First-principles data

HSE06 predicts that the (11-20) surface of La3BiS2 (space group P-3m1) (8.6 Å film) has a DOS within ~0.2 eV of EF of 0.485 states/eV per atom.
HSE06 gives hexagonal EuCdSn (10-10) (space group P63mc, hexagonal) (d_slab = 8.5 Å) (remark: doubtful) a DOS within ~0.2 eV of EF of 0.388 states/eV per atom.
r2SCAN+SOC predicts that the (110) surface of V3Mo (space group Fm-3m) (6.4 Å film) has a DOS within ~0.2 eV of EF of 1.321 states/eV per atom.
optB88-vdW gives a 2D form of trigonal Ta2CSeTe (space group P3m1, trigonal) (1L) a DOS within ~0.2 eV of EF of 0.197 states/eV per atom.
r2SCAN gives rhombohedral Fe3Pt (space group R-3m, rhombohedral) a DOS within ~0.2 eV of EF of 0.519 states/eV per atom, an average vF of 5.353 10⁵ m/s, a spin polarization near EF of -48.47 % and a highest spin magnetic moment among all atomic sites of 2.939 μ_B. Experimentally, Fe3Pt (Pm-3m) has an ordered moment of 2.7 μB (for Fe).
HSE06 gives monoclinic W4B3 (space group C2/m, monoclinic) a DOS within ~0.2 eV of EF of 0.373 states/eV per atom.
LDA predicts that tetragonal YCo4Sn6 (001) (space group I-42m, tetragonal) (d_slab = 4.6 Å) has a DOS within ~0.2 eV of EF of 0.769 states/eV per atom.
r2SCAN predicts that monoclinic Rh2CoSe6 (110) (space group C2/m, monoclinic) (d_slab = 10.7 Å) has a DOS within ~0.2 eV of EF of 0.444 states/eV per atom.
r2SCAN+SOC gives the (10-10) surface of TaAs (space group P63/mmc) (17.3 Å film) a DOS within ~0.2 eV of EF of 0.465 states/eV per atom.
PBEsol predicts that tetragonal U2PtC2 (110) (space group I4/mmm, tetragonal) (d_slab = 7.4 Å) has a DOS within ~0.2 eV of EF of 1.999 states/eV per atom, a spin polarization near EF of 70.62 % and a highest spin magnetic moment among all atomic sites of 1.170 μ_B.
optB88-vdW predicts that tetragonal SrMg2Y (110) (space group P4/mmm, tetragonal) (d_slab = 11.1 Å) has a DOS within ~0.2 eV of EF of 1.077 states/eV per atom.
HISS gives rhombohedral Au2InSn (11-20) (space group R3m, rhombohedral) (d_slab = 5.9 Å) (remark: doubtful) a DOS within ~0.2 eV of EF of 0.299 states/eV per atom.